Simulation summary

Formula, Symmetry, System, observed, Theory, Volume [Å³/atom]
tungsten disulfide (WS₂), "P6₃/mmc, No. 194", +1.2% biaxial strain in the (0001) plane, unstrained WS2 (P63/mmc): volume 17.68 Å³/atom (diffraction), r2SCAN+D3(BJ)-ATM, 18.6
3C-aluminum nitride, -, -2% biaxial strain in the (111) plane, unstrained AlN (P63mc): volume 10.43 Å³/atom (diffraction), DFT-PBE, 10.3
AgAu₂Co, "Pmm2, No. 25", +1% biaxial strain in the (001) plane, -, MACE-MPA-0 (machine-learned potential), 16.6
NiTiSi₂, "P4/mmm, No. 123", +2.4% uniaxial strain along [001], -, DFT (LDA), 12.3